Simulation summary

Compound; Space group; System; measured; Functional; Remark; Result
lutetium pyrosilicate (Lu₂Si₂O₇); No. 12; -; volume 12.51 Å³/atom (293 K, diffraction); HSE06; -; V/N 12.7 Å^3/atom
TaNbCo₆ intermetallic; No. 123; -; -; r2SCAN; -; heat of formation -0.04 eV atom⁻¹
HfTiGe₂C₄; No. 156; -; -; r2SCAN+D3(BJ); without LO-TO splitting; maximum zone-center phonon frequency (no LO-TO splitting) 765 cm^-1
Na₂LiRhCl₆ (sodium lithium rhodium chloride); No. 146; under uniaxial strain of +1.6% in the [0001] direction, other dimensions fixed; -; PBEsol; -; "lowest zone-centre optic mode frequency (negative when imaginary) 58.78 cm^-1; direction-averaged optical dielectric constant 3.082; mean long-wavelength refractive index 1.756; optical birefringence (extraordinary minus ordinary) -0.155"